compound & symmetry & system & theory & remark & average volume per atom [Å3/atom] & experimental value \\
\hline
Zn3Se2Te & P3m1 & - & r2SCAN+SOC & - & 25 & - \\
AuAgBr$_{6}$ & P312 & - & DFT (PBEsol) & - & 26 & - \\
Lu$_{2}$RuP & Amm2 & - & PET-OMAD-S (machine-learned potential) & doubtful: it relaxed to a cell whose proportions differ from the given one's by over 8% & 19 & - \\
Mg$_{5}$Ni & P4/mmm & - & DFT (LDA) & - & 19 & - \\
TiO & P$\bar{6}$2m & (0001) in-plane biaxial strain of +1.5% & DFT (PBEsol) & - & 10 & unstrained TiO (Fm-3m): volume = 9.89 Å³/atom (diffraction) \\
Si2CSn & Fmm2 & +2.4% biaxial strain in the (001) plane & DFT (PBEsol) & - & 19 & - \\
InGa3As2Sb2 & Amm2 & at 8 GPa & DFT (PBEsol) & - & 24 & - \\
Cr$_{7}$Ge & Pm$\bar{3}$ & (001) in-plane biaxial strain of +1% & r2SCAN+SOC & - & 12 & - \\